crystal, symmetry, method, volume [Å³ per atom], lab value
monoclinic CsMo₃O₉, No. 12, r²SCAN+U, 16, volume = 15.06 Å³/atom (diffraction)